{"formula": "trigonal ordered Zr0.5Ti0.5Cr2", "sg": "P-3m1", "xc": "GGA-PBEsol", "bulk modulus [GPa]": 202}
{"formula": "monoclinic La3RuSi3", "sg": "C2/m", "xc": "r2SCAN meta-GGA", "bulk modulus [GPa]": 69}
{"formula": "tetragonal YFe2Si2", "sg": "I4/mmm", "xc": "r2SCAN meta-GGA", "bulk modulus [GPa]": 130}
{"formula": "Ti4ZnSi7", "sg": "I-4m2", "xc": "r2SCAN meta-GGA", "bulk modulus [GPa]": 135}
{"formula": "tetragonal Al2GeTe", "sg": "I-42d", "xc": "r2SCAN meta-GGA", "bulk modulus [GPa]": 56}
{"formula": "Ni5GaP", "sg": "P4/mmm", "xc": "r2SCAN meta-GGA", "bulk modulus [GPa]": 207}
{"formula": "orthorhombic Ru2Si", "sg": "Pnma", "xc": "r2SCAN meta-GGA", "bulk modulus [GPa]": 281}
{"formula": "hexagonal Ti2ReAl3", "sg": "P63/mmc", "xc": "r2SCAN meta-GGA", "bulk modulus [GPa]": 155}
{"formula": "cubic CuVO3", "sg": "Im-3", "xc": "r2SCAN meta-GGA", "bulk modulus [GPa]": 242}
{"formula": "monoclinic SiTeS", "sg": "P21/c", "xc": "r2SCAN meta-GGA", "bulk modulus [GPa]": 9}
{"formula": "orthorhombic PbGa4O7", "sg": "Pmn21", "xc": "r2SCAN meta-GGA", "bulk modulus [GPa]": 39}
{"formula": "orthorhombic MgVO3", "sg": "Pnma", "xc": "r2SCAN+U", "bulk modulus [GPa]": 199}
{"formula": "pseudocubic Si3P4", "sg": "P-43m", "xc": "r2SCAN meta-GGA", "bulk modulus [GPa]": 78}
{"formula": "glaserite-type K3Na(SeO4)2", "sg": "P-3m1", "xc": "r2SCAN meta-GGA", "bulk modulus [GPa]": 34}
{"formula": "NaBaAlH6", "sg": "Pnma", "xc": "r2SCAN meta-GGA", "bulk modulus [GPa]": 34}
{"formula": "tetragonal ZrNi2Al5", "sg": "I4/mmm", "xc": "r2SCAN meta-GGA", "bulk modulus [GPa]": 131}
{"formula": "monoclinic TiV3O9", "sg": "C2/m", "xc": "r2SCAN+U", "bulk modulus [GPa]": 139}
{"formula": "hexagonal Mn2AlC", "sg": "P63/mmc", "xc": "r2SCAN meta-GGA", "bulk modulus [GPa]": 166}
{"formula": "orthorhombic Fe4O5", "sg": "Cmcm", "observed": "bulk modulus = 188 GPa (high-pressure Fe4O5, powder, 300 K, synchrotron XRD in diamond-anvil cell)", "xc": "r2SCAN meta-GGA", "bulk modulus [GPa]": 204}
{"formula": "monoclinic Al2Te3", "sg": "Cc", "xc": "r2SCAN meta-GGA", "bulk modulus [GPa]": 26}
{"formula": "tetragonal Mn4N3", "sg": "I4/mmm", "xc": "r2SCAN meta-GGA", "bulk modulus [GPa]": 140}
{"formula": "tetragonal SrPdSn3", "sg": "I4mm", "xc": "GGA-PBEsol", "bulk modulus [GPa]": 66}
{"formula": "orthorhombic Mg2MnGa3", "sg": "Cmcm", "xc": "r2SCAN meta-GGA", "bulk modulus [GPa]": 63}
{"formula": "rhombohedral Na2Mg3F8", "sg": "R-3m", "xc": "r2SCAN meta-GGA", "bulk modulus [GPa]": 56}
{"formula": "tetragonal MnSn2O6", "sg": "P42/mnm", "xc": "r2SCAN meta-GGA", "bulk modulus [GPa]": 219}
{"formula": "orthorhombic La2SnSe5", "sg": "Pbam", "xc": "r2SCAN+rVV10", "bulk modulus [GPa]": 71}
{"formula": "MnFe3Al4", "sg": "I4/mmm", "xc": "r2SCAN meta-GGA", "bulk modulus [GPa]": 117}
{"formula": "orthorhombic ordered Sr0.5Ca0.5H2", "sg": "Pnma", "xc": "r2SCAN meta-GGA", "bulk modulus [GPa]": 43}
{"formula": "monoclinic Mg6Se5S", "sg": "C2/m", "xc": "r2SCAN+rVV10", "bulk modulus [GPa]": 70}
{"formula": "rhombohedral YZr3N4", "sg": "R-3m", "xc": "r2SCAN meta-GGA", "bulk modulus [GPa]": 239}
{"formula": "Na3Cu2FeO6", "sg": "C2/m", "xc": "r2SCAN+U", "bulk modulus [GPa]": 127}
{"formula": "orthorhombic SrBr2", "sg": "Pnma", "xc": "r2SCAN meta-GGA", "bulk modulus [GPa]": 21}